First-principles data

Within HSE06, Sr4TiSn5O16 [Cm] (carriers: electrons) is found to have a smallest principal electron effective mass (HSE06) of 0.38 m_e, a HSE06 electron effective mass along the heaviest direction of 0.74 m_e, an assured electron density-of-states effective mass (HSE06) of 0.46 m_e, an electron complexity factor (HSE06) of 1, an assured HSE06 conduction-band complexity factor of 1 and a HSE06 minimum direct CB1–CB2 splitting near the CBM of 0.53 eV.
MgAl2Se2S2 [R-3m] was studied in r²SCAN+rVV10, where its total magnetic moment per atom equals 0.0 μB/atom.
Ga16Ge8TeS7 [I-4] was studied in r²SCANh, where its mean atomic volume equals 22 Å^3/atom.
Within r²SCAN, against HSE06's band edges, Tl at the Pb position (Tl(Pb)) in Pb8Zr5Ti3O24 [Pm] is found to have a depth of the donor charge transition level from the CBM of 2.61 eV, a min(E_T − E_V, E_C − E_T) for the deepest defect level of 1.01 eV and a dopant acceptor ionisation energy from the valence-band edge of 1.01 eV.
Pd7SnSb2 [I4/mmm] was studied in r²SCAN, where its total magnetic moment per atom equals 0.0 μB/atom.
Within r²SCAN+rVV10, Na4AgCl5 [Immm] is found to have a modulus of elasticity in shear of 16 GPa and an elastic modulus of 42 GPa.
LaNi6Ge4 [P-6m2] (compare: mixture) was studied in BEEF-vdW against the same mixture relaxed again, where its formation energy from competing phases (BEEF-vdW) equals 11 meV/atom.
Cu2MgGeSe4 [I-4] was studied in DD-r²SCANH with spin-orbit coupling, where its offset of the lowest direct gap above the band gap computed with DD-r²SCANH equals 0.00 eV.
In2GeS [I-42d] was studied in the study of doping limits (r²SCAN+rVV10, against HSE06's band edges), where its n-type Fermi-level limit below E_C equals -0.64 eV and its Fermi-level limit for hole doping, measured upward from the top of the valence band equals 0.41 eV.
Hf3NbO [Pm-3m] was studied in r²SCAN, where its elongation of the Wulff polyhedron equals 1, its particle flatness (Wulff model) equals 1, its percentage of total facet area from the dominant form in the equilibrium morphology equals 34 %, its average surface energy of the equilibrium crystal shape equals 1.997 J/m2, its formation energy of a 5-nanometer particle equals -0.813 eV/atom and its degree of sphericity of the equilibrium crystal habit equals 0.96.
Sr2ScSbO6 [P2_1/c] was studied in G0W0 with the Bethe-Salpeter equation (from r²SCAN), where its calculated E_g^opt (G0W0+BSE) equals 6.13 eV, its lowest G₀W₀-BSE excitation energy at Q = 0 equals 6.14 eV and its calculated exciton binding energy E_b accounted for in the optical band gap equals 0.54 eV.
AlTaBr8 [Cmcm] was studied in HSE06, where its calculated E_g^dir equals 2.98 eV.
MoCr7 [R-3m] was studied in PBEsol, where its bulk modulus equals 278 GPa.
AlB2-type BaGa2 [P6/mmm] was studied in r²SCAN+rVV10, where its calculated density equals 5.40 g/cc, its cohesive energy (E_coh) equals 3.34 eV/atom and its DOS at the Fermi level equals 0.631 per eV per atom.
Interstitial N in Ag2CdSnS4 [Pm] was studied in the study of a defect (r²SCAN+rVV10, against HSE06's band edges), where its defect formation energy (DFE) with E_F at the center of the band gap, under defect-favoring growth conditions equals 3.12 eV and its midgap interstitial formation energy E_form relative to the elemental phase equals 2.09 eV.
Within r²SCAN+rVV10, lanthanum oxytelluride(103) surface [I4/mmm] (remark: about 2.0 eV more on a face of like energy) is found to have a semilocal EA of 1.81 eV and a semilocal ionisation potential IP = E_vac − E_V of 4.26 eV.
HfVF6(100) surface [Fm-3m] was studied in r²SCAN, where its surface formation energy equals 0.5 J/m2.
Ca3Si2O7 [P21/c] was studied in r²SCAN+rVV10, where its bulk modulus equals 97 GPa.
Within r²SCAN, the (0001) surface of W2N3 [P63/mmc] (remark: on (0001), nearest to N) is found to have a kinetic barrier to dissociative adsorption of H2 gas with the r2SCAN meta-GGA of 0.725 eV and an E_TS for H2 dissociation in r2SCAN of 0.72 eV.
Within a calculation of effective masses (r²SCAN on HSE06's structure, without spin-orbit coupling), Ba3SrO4 [Pm-3m] is found to have an energy separation between the CBM and the opposite-spin conduction band edge of 0.00 eV, an interband spacing to the next-higher band at the electron band edge of 0.00 eV, a minimum VB1–VB2 splitting over states near the VBM of 0.00 eV, a m_h* along the lightest direction of 1.04 m_e, a highest hole effective mass in any crystal direction of 1.04 m_e and a splitting between the spin-up and spin-down valence band maxima of 0.00 eV.
Within r²SCAN, Mg11Cd4BeTe16(101) surface [I-42m] is found to have a surface formation energy of 0.3 J/m2.
A neutral B vacancy (V(B)) in PbGaO(BO3) [Pnma] was studied in r²SCAN, where its change in total supercell magnetisation on introducing a vacancy equals 1 Bohr magnetons.
LiGe3AsTe5 [R3m] was studied in HSE06, where its calculated E_g^dir equals 0.95 eV and its calculated band gap including spin-orbit coupling equals 0.52 eV.
NaBa4Al2B8O18Cl3 [P4_2nm] was studied in PBEsol ΔSCF, scaled to measurement, where its estimated position of the lowest-energy 4f–5d absorption of trivalent cerium equals 3.98 eV.
Within r²SCAN, a neutral Pd vacancy (V(Pd)) in Ti2Pd9Bi [P4/mmm] is found to have a change in total supercell magnetisation on introducing a vacancy of 0.00 Bohr magnetons.
Within the study of doping limits (r²SCAN+rVV10, against HSE06's band edges), Mg3Al2Se6 [R3] is found to have an n-type Fermi-level limit below E_C of 0.85 eV and a Fermi-level limit for hole doping, measured upward from the top of the valence band of 0.92 eV.
Within r²SCAN, cubic hafnium molybdate [P2_13] is found to have an energy of the self-trapped hole level above the valence band maximum of 2.64 eV and an E_ST (hole) of 0.964 eV.
Ti6N [P-31m] (no spin) was studied in r²SCAN, where its heat of formation equals -0.6 eV/atom.
SrCa2Ag [Cmcm] was studied in r²SCAN (remark: the magnetic order is undecided), where its maximum local moment m_max equals 0.02 Bohr magnetons, its magnetisation μ_0M equals 0.02 T and its magnitude of the spin polarization at the Fermi level equals 5 %.
CuPt-ordered GaAlAs2(11-20) surface was studied in the study of adsorption in HSE06+D4 (starting from r²SCAN's structures), where its C adsorption energy (HSE06+D4) equals 4.07 eV.
Within r²SCAN, from the Fermi surface, inverse Heusler Fe2CoGa is found to have an average Drude plasma frequency of 6.43 eV.
Within the study of adsorption in HSE06+D4 (starting from r²SCAN's structures), BaGa2As2(121) surface [P2_1/c] is found to have an E_ads of CO (HSE06+D4) of -0.36 eV.